C6H18N4O6 (P21/c): calculated and measured properties

Volume
- measured: 8.77 Å³/atom (295 K, diffraction)
- calculated, r2SCAN+rVV10: 8.07 Å³/atom